PBEsol predicts that Al₂BaHfO₆ [I4̄2m] has a conduction-band effective mass of 1.74 m_0.

As measured, O3PbSn (Fd-3m) has a volume of 15.39 Å³/atom (diffraction). PBE gives cubic perovskite O₃PbSn a volume of 14 A^3/atom.